{"formula": "4H-gallium(II) selenide", "case": "-1% uniaxial deformation along [11-20]", "xc": "rVV10", "V/N [Å³ per atom]": 25.5, "experimental value": "unstrained GaSe (P63mc): volume 24.41 Å³/atom (diffraction)"}
{"formula": "Sc2NiAl", "sg": "P4/mmm", "xc": "HSE", "wavenumber of the lowest-lying optical phonon at the Brillouin zone centre (negative if imaginary) [cm-1]": 99.19}
{"formula": "carborundum", "sg": "C2/m", "case": "uniaxially strained by -3.6% along [100], zero transverse strain", "xc": "OFR2", "theoretical VBM–CBM gap [eV]": 0.28, "experimental value": "unstrained SiC (6H, P63mc): band gap 3.02 eV"}
{"formula": "Cu2GeSeTe2", "sg": "Cmc21", "xc": "GGA-PBEsol", "bulk elastic modulus [GPa]": 61}
{"formula": "WNi3In2", "sg": "P4/mmm", "case": "on the lattice of WNi3Mg2", "xc": "r²SCAN", "electronic density of states near the Fermi level (within about 0.2 eV) [states/eV per atom]": 0.632}
{"formula": "IrRh2Ga3", "sg": "P4/mmm", "xc": "MS1", "electronic density of states near the Fermi level (within about 0.2 eV) [states/eV per atom]": 0.349}
{"formula": "HfTiNi2W2", "sg": "Imm2", "xc": "r²SCAN", "electronic density of states near the Fermi level (within about 0.4 eV) [states/eV per atom]": 1.129, "ω_max(Γ) of the simulation cell [cm-1]": 302.8}
{"formula": "MgCa2Pt2", "sg": "Immm", "xc": "r²SCAN", "electronic density of states near the Fermi level (within about 0.2 eV) [states/eV per atom]": 0.391, "Drude plasma energy ħω_p averaged over directions [eV]": 5.035, "(ρλ)_avg over directions [10⁻¹⁶ Ω m²]": 14.61}
{"formula": "Ti2RuSi2", "sg": "P4/mbm", "xc": "GGA-PBEsol", "C33 [GPa]": 228.5, "C44 [GPa]": 124.6, "Poisson's ratio (Voigt–Reuss–Hill average)": 0.258, "polycrystalline longitudinal elastic wave velocity vl [km s⁻¹]": 7.478, "transverse sound velocity vt of the polycrystalline aggregate [km s⁻¹]": 4.271, "ΘD (elastic) [K]": 582.3}
{"formula": "Ti2IrNiCu2Al2", "sg": "P-4m2", "xc": "PET-OMat-S (machine-learned potential)", "wavenumber of the lowest-lying optical phonon at the Brillouin zone centre (negative if imaginary) [cm-1]": 73.45}
{"formula": "Rb2AuCuSe2", "sg": "C2/m", "xc": "GGA-PBEsol", "remark": "without LO-TO splitting", "highest-frequency Γ mode without LO–TO splitting [cm-1]": 316}
{"formula": "TiV3Ru4", "sg": "Im-3m", "xc": "r²SCAN", "spin polarisation in the vicinity of the Fermi level [%]": 59.64, "maximum site-projected spin moment [μB]": 0.963}
{"formula": "AuGaSTe", "sg": "I212121", "case": "on the lattice of AgGaSTe", "xc": "PET-OMAD-S (machine-learned potential)", "remark": "without LO-TO splitting", "highest-frequency Γ mode without LO–TO splitting [cm-1]": 296}
{"formula": "TaTi3Si2Ge2", "sg": "Pmmm", "xc": "HSE", "remark": "doubtful: it includes the strain energy of another functional's geometry", "formation energy per atom [eV atom⁻¹]": -0.45}
{"formula": "CrB-type nickel monoboride", "case": "uniaxially strained by -4.5% along [010], zero transverse strain", "xc": "GGA-PBEsol", "remark": "without LO-TO splitting", "highest-frequency Γ mode without LO–TO splitting [cm-1]": 834}
{"formula": "PbGe", "sg": "Pmma", "xc": "HSE", "theoretical VBM–CBM gap [eV]": 0.00}
{"formula": "BZO", "sg": "P63/mmc", "xc": "MACE-MPA-0 (machine-learned potential)", "formation energy per atom [eV atom⁻¹]": -3.33, "experimental value": "BaZrO3 (cubic, Pm-3m): formation enthalpy -1769 kJ/mol, or -3.6669 eV/atom (298 K)"}
{"formula": "Nb3TiC2Ge2", "sg": "P3m1", "xc": "optB88-vdW", "V/N [Å³ per atom]": 14.4}
{"formula": "Au2In", "sg": "I4/mmm", "xc": "vdW-DF3-opt2", "theoretical VBM–CBM gap [eV]": 0.00}
{"formula": "Rb3ClI2", "sg": "P-3m1", "xc": "HSE", "theoretical VBM–CBM gap [eV]": 4.78}
{"formula": "WGe2", "sg": "I4/mmm", "case": "+1% biaxial strain in the (001) plane", "xc": "r2SCAN+rVV10", "V/N [Å³ per atom]": 15.2}
{"formula": "BiAlPAs", "sg": "P-4m2", "xc": "GGA-PBEsol", "wavenumber of the lowest-lying optical phonon at the Brillouin zone centre (negative if imaginary) [cm-1]": -70.09}
{"formula": "InAsS4", "sg": "I-4", "xc": "optB88-vdW", "hole effective mass (harmonic mean over directions) [m₀]": 0.965}
{"formula": "Sc2Ti4C3", "sg": "C2/m", "case": "lattice fixed to that of Zr4Sc2C3", "xc": "PBEsol+DMFT", "theoretical VBM–CBM gap [eV]": 0.00}